First-principles data

Lu₂O₁₀Rb₂Ti₃ (P2₁/c) by DFT (r2SCAN) -> formation energy from the elements -3.26 eV per atom
ferropseudobrookite (FeO₅Ti₂) by DFT (r2SCAN) -> modulus of rigidity 62 GPa, Young's modulus of elasticity 168 GPa
InKO₂ (R3̄m) by r²SCAN+rVV10 -> formation energy from the elements -1.88 eV per atom
Hg₂N₃Ti₄ (P3̄m1) by DFT (r2SCAN) -> net spin moment 0.00 Bohr magnetons per atom
O₂PTh₂ (P3̄m1), (011̄1) surface plane by DFT (r2SCAN) -> surface formation energy 0.78 J/m^2
Cd₁₅Ga₁₆N₁₆O₁₆Sn (P1) by hybrid DFT (HSE06) -> computed energy gap including spin-orbit interaction 1.25 eV, crystallographic density Dx 6.55 g/cm³, decomposition energy (negative if stable) 130 meV atom⁻¹
ordered Sn₀.₇₅Ge₀.₂₅S₂ (P2/m) by r²SCAN+rVV10 -> formation energy from the elements -0.45 eV per atom
Au4SnS2F4 (P4/mnc) by r²SCAN+rVV10 -> crystallographic density Dx 6.74 g/cm³, decomposition energy (negative if stable) 286 meV atom⁻¹, crystal binding energy relative to isolated atoms 3.54 eV per atom
Na3PtAu2Sn3 (P-62m) by DFT (r2SCAN) -> formation energy from the elements -0.45 eV per atom
PbTa₁₃W₆ (P4/mmm) by r²SCAN+rVV10 -> bulk modulus B0 227 GPa
BeHgTe₆Zn₄ (Cm) by r²SCAN+rVV10 -> net spin moment 0.00 Bohr magnetons per atom
Co6O7(OH)5 (P21/m) by DFT (r2SCAN) (remark: the magnetic order is undecided) -> net spin moment 0.00 Bohr magnetons per atom
KMnO₄ (Pnma) by r²SCAN+U -> formation energy from the elements -1.36 eV per atom; vs measured: formation enthalpy = -813.4 kJ/mol, or -1.405 eV/atom (298 K)
Ga₂OTi₆ (Fm3̄m), H interstitial by a hydrogen-like model (on r²SCAN's band mass) (remark: a hydrogen-like estimate) -> EC − ED 0.00 eV, deepest defect level measured from the nearest band edge 0.00 eV
BiLiSe₂ (C2/c) by r²SCAN+rVV10 -> crystallographic density Dx 6.44 g/cm³, decomposition energy (negative if stable) 9 meV atom⁻¹, crystal binding energy relative to isolated atoms 3.21 eV per atom
C₂Ca-III (C2/m) by DFT (r2SCAN) -> electron DOS mass 0.99 m₀, hole DOS mass 7.37 m₀, smallest splitting between the lowest and next conduction bands near the conduction band minimum 2.09 eV, effective electron mass mn* in the direction of lowest mass 0.39 m₀, largest principal value of the conduction-band effective mass tensor 0.64 m₀, magnitude of the exchange splitting of the conduction band edge 0.00 eV
CrNb2Mo2O14 (Cm) by r²SCAN+rVV10 -> bulk modulus B0 77 GPa
O₈SbZr₃ (P1) by DFT (r2SCAN) -> net spin moment 0.00 Bohr magnetons per atom
Be2GaPN4 (Pnma) by DFT (r2SCAN) -> volume 8.7 Å3/atom
Fe₂MgO₄ (R3̄m) by r²SCAN+U+rVV10 -> volume 11.1 Å3/atom; vs measured: Fe2MgO4 (P4122): volume = 9.98 Å³/atom (diffraction)
Be₁₃Se₁₅ (Cm) by hybrid DFT (HSE06) -> computed Eg 1.20 eV
cubic O₃SrTi (Pm3̄m) by a learned potential, on slabs that it relaxed and DFT didn't -> area-weighted surface energy of the Wulff shape (MLIP-relaxed slabs, no DFT relaxation) 1.36 J/m^2, relative area of the predominant {hkl} family on the equilibrium crystal shape (ECS), from MLIP-optimized slabs without DFT reoptimization 42 %, flatness of the Wulff construction from slabs optimized with a machine-learned interatomic potential and not with DFT 1, elongation of the Wulff polyhedron based on surface slabs relaxed by a machine-learned force field instead of DFT 1, Wulff shape sphericity (MLIP-relaxed slabs, no DFT relaxation) 0.97
Bi₂NiO₆ (P321) by r²SCAN+U -> bulk modulus B0 136 GPa
Cd2AlTaO6 (P21/c) by DFT (r2SCAN) -> formation energy from the elements -2.45 eV per atom
sapphire (Al₂O₃), (0001) surface plane, slab: large by the study of adsorption in HSE06 (starting from r²SCAN's structures) -> HSE06 adsorption energy of OH 1.37 eV
GaTi₃ (I4/mmm), (1 1 2) surface plane by DFT (r2SCAN) -> workfunction 4.25 eV
CaGa₁₅Sb₁₅Te (R3m), (213̄1) surface plane by r²SCAN+rVV10 (remark: may be polar) -> surface formation energy 0.73 J/m^2
o-HfO₂ (Pca2₁) by DFT (r2SCAN) -> bulk modulus B0 222 GPa; vs measured: HfO2 (PbCl2 type, Pnma): bulk modulus = 340 GPa
orthorhombic SiP2 (Pnma) by hybrid DFT (HSE06) -> formation energy from the elements -0.17 eV per atom
BeO₄Sr₃ (R3̄c), (112̄0) surface plane by DFT (r2SCAN) -> surface formation energy 1.00 J/m^2
BeCa₂Sb₂ (I4̄2d) by r²SCANh -> computed Eg 0.92 eV
BaBe₄CaN₁₂Sr₈Ti₂ (P4/nmm) by DFT (r2SCAN) -> net spin moment 0.00 Bohr magnetons per atom